{"formula": "cubic ClNa3O", "sg": "Pm-3m", "xc": "optB86b-vdW", "theoretical VBM–CBM gap [eV]": 2.15}
{"formula": "CuAu-I Al0.5Ga0.5As", "xc": "HSE06 hybrid DFT", "theoretical VBM–CBM gap [eV]": 1.75}
{"formula": "rhombohedral ordered Mg0.5Zn0.5Se", "sg": "R3m", "xc": "HSE06@PBE", "theoretical VBM–CBM gap [eV]": 2.63}
{"formula": "3C-CSi", "case": "under an applied pressure of 4 GPa", "xc": "rev-vdW-DF2", "theoretical VBM–CBM gap [eV]": 1.59, "measured": "CSi (3C, F-43m) at ambient pressure: band gap = 2.39 eV"}
{"formula": "zinc-blende AlP", "sg": "F-43m", "xc": "WC", "theoretical VBM–CBM gap [eV]": 1.46, "measured": "band gap = 2.45 eV (300 K, indirect absorption edge)"}
{"formula": "tetragonal Al2Os", "sg": "I4/mmm", "xc": "mBJ", "theoretical VBM–CBM gap [eV]": 0.42}
{"formula": "Ga2AlAs3", "sg": "I-4m2", "case": "on the lattice of In2AlAs3", "xc": "DFT-LDA", "theoretical VBM–CBM gap [eV]": 0.00}
{"formula": "cubic H2V", "sg": "Fm-3m", "case": "constrained to the NbH2 lattice", "xc": "DFT (PBE)", "theoretical VBM–CBM gap [eV]": 0.00}
{"formula": "rhombohedral AgInSe2", "sg": "R-3m", "xc": "DFT (PBE)", "theoretical VBM–CBM gap [eV]": 0.00, "measured": "AgInSe2 (I-42d): band gap = 1.19 eV (optical transmission edge)"}
{"formula": "rhombohedral ordered Ge0.5Si0.5C", "sg": "R3m", "xc": "DFT (PBEsol)", "theoretical VBM–CBM gap [eV]": 0.23}
{"formula": "w-AlN", "case": "under biaxial strain of +2% in the (0001) plane, other dimensions fixed", "xc": "DFT (PBEsol)", "theoretical VBM–CBM gap [eV]": 3.64, "measured": "unstrained AlN (wurtzite, P63mc): band gap = 6.2 eV (300 K, direct)"}
{"formula": "naquite (FeSi)", "case": "under an applied pressure of 8 GPa", "xc": "PBE0", "remark": "doubtful", "theoretical VBM–CBM gap [eV]": 1.84, "measured": "FeSi (ε, B20, P213) at ambient pressure: band gap = 0.06 eV"}
{"formula": "hexagonal Lu", "sg": "P63/mmc", "case": "+1% uniaxial deformation along [0001]", "xc": "PBE+SOC", "theoretical VBM–CBM gap [eV]": 0.00, "measured": "unstrained Lu (P63/mmc): band gap = 0 eV (a metal, no gap)"}
{"formula": "cubic BaF2", "sg": "Fm-3m", "xc": "GW (G0W0 from PBEsol)", "theoretical VBM–CBM gap [eV]": 9.77, "measured": "band gap = 10.6 eV"}
{"formula": "cubic BN", "case": "-0.5% (111) biaxial strain", "xc": "GW (G0W0 from PBE)", "theoretical VBM–CBM gap [eV]": 6.08, "measured": "unstrained BN (cubic (zincblende), F-43m): band gap = 6.0 eV (indirect)"}
{"formula": "tetragonal AlB3N4", "sg": "P-4m2", "case": "-1.5% (100) biaxial strain", "xc": "PBE0@PBE", "theoretical VBM–CBM gap [eV]": 5.16}